DFT results

compound & symmetry & case & expt. & method & remark & result \\
\hline
AsP & #11 & two-dimensional crystal, thickness 1 layer & - & r2SCAN+D4 & - & E_form 0.13 eV per atom \\
CaTl2Br4 & C2/m & (100) surface, 18.3 Å film & - & GGA-PBEsol & - & VBM depth below vacuum 6.12 eV \\
Na5InO4(010) surface & #59 & d_slab = 11.4 Å & - & DFT-LDA & doubtful: it includes the strain energy of another functional's geometry & surface formation energy 0.81 J m-2 \\
ZrMo2ReS8 & #25 & point defect Fe_{Mo} (site 2 of 2), site fraction 1/4 & - & HSE06+D3(BJ) & - & substitution energy 2.47 eV \\
Ni5Ga2Si & I4/mmm & neutral Si vacancy, 32-atom cell & - & GGA-PBEsol & doubtful: the average over energy may be far from the value at the Fermi level itself, and can even change the other way & N(E) within ~0.4 eV of EF 0.799 states/eV per atom \\
LaAg2Al2(100) surface & #129 & d_slab = 8.8 Å & - & GAM & doubtful: it includes the strain energy of another functional's geometry & surface formation energy 1.03 J m-2 \\
Hf2Si & #140 & - & - & rev-vdW-DF2 & - & N(E) within ~0.4 eV of EF 0.425 states/eV per atom \\
Sc5GeTe4 & I4/m & (110) surface, 12.9 Å film & - & r2SCAN+SOC & doubtful: it includes the strain energy of another functional's geometry & surface formation energy 0.54 J m-2 \\
InAl3Sb3As & #1 & - & - & r2SCAN meta-GGA & - & E_form -0.31 eV per atom \\
La4CoSnBi & #11 & neutral point defect Co_{Sn}, relative to the pure elements, supercell of 28 atoms & - & GGA-PBEsol & doubtful: it relaxed to a cell whose proportions differ from the given one's by over 8% & defect formation enthalpy ΔHf 3.31 eV \\
ordered SnS1.5Te0.5 & - & neutral point defect Vac_{Te} in a sheet, calculated in a cell of 36 atoms & - & GGA-PBEsol & doubtful & work function 4.98 eV \\
rock-salt PbSe & Fm-3m & Zr substituting for Pb, 1 in 16 & - & r2SCAN+rVV10 & doubtful: the moment doesn't fit the electron count, so bands are partly filled on this k-mesh & total magnetic moment per cell 1 Bohr magnetons; largest local spin magnetic moment μ_spin 0.168 Bohr magnetons \\
Ca2Pd4InSb3 & #115 & neutral point defect In_{Sb} (4-fold site), calculated in a cell of 30 atoms & - & HSEsol & - & N(E) within ~0.4 eV of EF 0.400 states/eV per atom \\
Ba4Au3Al & #25 & neutral point defect Vac_{Al}, relative to the pure elements, supercell of 32 atoms & - & GGA-PBEsol & - & defect formation enthalpy ΔHf 0.30 eV \\
Ba3MgLa3Se8 & R-3m & - & - & GGA-PBEsol & - & N(E) within ~0.4 eV of EF 0.244 states/eV per atom \\
Ni3Pt4In & #47 & - & - & GGA-PBEsol & - & N(E) within ~0.4 eV of EF 1.204 states/eV per atom; DOS spin polarization near EF -36.34 %; largest local spin magnetic moment μ_spin 0.686 Bohr magnetons \\
RbCuCl3 & C2/c & neutral Cu vacancy (site 1 of 2), 40-atom cell, from the pure elements & - & r2SCAN meta-GGA & - & defect formation enthalpy ΔHf 2.67 eV \\
InSb3S6 & #36 & two-dimensional crystal, 2-layer slab & - & HSE06+D3 & - & EA 4.19 eV \\
4H-Ag & #194 & point defect Zn_{Ag} (site 2 of 2), site fraction 1/36 & - & DFT-LDA & - & N(E) within ~0.4 eV of EF 0.262 states/eV per atom \\
AgCuIn2Se4(100) surface & #121 & d_slab = 11.8 Å & AgCuIn2Se4 (alloy, I-42d): band gap = 1.14 eV (film, optical absorption) & HSE06 hybrid DFT & - & calculated lowest direct bandgap 1.020 eV \\
FeIr2 & P21/m & neutral H interstitial, 24-atom cell, Ir-rich & - & GGA-PBEsol & - & defect formation enthalpy ΔHf 0.44 eV \\
stannite Cu2ZnGeS4 & #121 & point defect Co_{Cu}, site fraction 1/10 & - & PBEsol+DMFT & - & maximum dynamically screened moment of a d shell in the paramagnetic state 1.895 Bohr magnetons; largest instantaneous d-electron local moment 1.983 Bohr magnetons \\
MgAg2SiSe4 & #121 & - & - & GGA-PBEsol & - & E_form -0.47 eV per atom \\
MAX-phase Ti2GaN & - & point defect Co_{Ga}, site fraction 1/8 & - & GGA-PBEsol & - & N(E) within ~0.4 eV of EF 0.461 states/eV per atom \\
inverse Heusler Fe2CoGe & - & point defect Ru_{Ge}, site fraction 1/8 & - & r2SCAN meta-GGA & - & unit cell dimension a 5.713 Å; average distance from the dopant site to its 8 nearest neighbors 2.482 Å; ΔV/V (per-atom volumes) 1.253 % \\
TiVGe(001) surface & #139 & d_slab = 6.9 Å & - & r2SCAN meta-GGA & - & average nearest-neighbour interatomic distance 2.546 Å; film thickness t from the outermost nuclear positions 4.321 Å; shortest nearest-neighbor distance 2.541 Å \\
Ba3Mg2 & P4/mmm & - & - & r2SCAN+SOC & - & E_form -0.04 eV per atom \\
Fe4Co & P-3m1 & (10-10) surface, 4.2 Å film & - & HSE06 hybrid DFT & - & calculated band-gap energy 0.00 eV \\
HfTi2SiC4 & P3m1 & (11-20) surface, 8.4 Å film & - & HSE06 hybrid DFT & - & calculated band-gap energy 1.43 eV \\
RbCl2 & #139 & point defect Se_{Cl} (6-fold site), site fraction 1/20 & - & WC & - & total magnetic moment per cell 1 Bohr magnetons; largest local spin magnetic moment μ_spin 0.294 Bohr magnetons \\
YPd3AuB & #162 & neutral point defect Vac_{B}, calculated in a cell of 36 atoms & - & r2SCAN+SOC & - & N(E) within ~0.4 eV of EF 0.344 states/eV per atom \\
YScAu2Ga2 & #164 & - & - & DFT-LDA & - & N(E) within ~0.2 eV of EF 0.436 states/eV per atom \\